Formula & Symmetry & Theory & Volume [Å³ per atom] & lab value \\
\hline
CuIn3Sb2Te2 & No. 115 & r2SCANh & 32.5 & - \\
Sc3Se3S & No. 214 & r2SCAN+rVV10 & 21.7 & - \\
ScRhTe & F-43m & r2SCAN & 20.6 & - \\
SiSe & Cmc21 & r2SCAN & 25.6 & - \\
Pd5Cd2In & I4/mmm & r2SCAN+rVV10 & 16.2 & - \\
Sc2TiN3 & No. 139 & r2SCAN+rVV10 & 10.6 & - \\
YWN2 & Pnma & r2SCAN+rVV10 & 11.9 & - \\
TaTe5 & Cmcm & optB86b-vdW & 30.7 & - \\
Y5Ge2Sb2 & No. 64 & r2SCAN & 26.6 & - \\
Sr9Cu2Zn4O14 & No. 12 & r2SCAN & 15.4 & volume = 15.44 Å³/atom (diffraction) \\
AlSiP & No. 156 & HSE06 & 20.5 & - \\
Sb4S5 & No. 4 & r2SCAN+rVV10 & 29.2 & - \\
Li3Zn2SbO6 & No. 12 & HSE06 & 9.6 & - \\
SnGe4Te4Se & No. 160 & HSE06+D3 & 26.2 & - \\
Hf4Os3Ir & No. 229 & r2SCAN & 17.1 & - \\
potassium tetrabromoindate & No. 52 & HSE06+D3 & 34.0 & volume = 35.49 Å³/atom (diffraction) \\
CaMgF4 & P21/c & r2SCAN & 12.3 & - \\
Fe3Co4Al & No. 123 & r2SCAN & 11.4 & - \\
Hf3BN2 & No. 63 & r2SCAN & 12.0 & - \\
lead uranate & No. 57 & r2SCAN & 15.3 & - \\
AgCdAlTe3 & No. 122 & r2SCAN+rVV10 & 31.7 & - \\
Hf4BN3 & No. 221 & r2SCAN & 12.1 & - \\
Ge(TeO3)2 & No. 14 & r2SCAN & 15.3 & volume = 14.81 Å³/atom (293 K, diffraction) \\
SrIn2P2 & P63/mmc & HSE06 & 26.3 & volume = 25.86 Å³/atom (90 K, diffraction) \\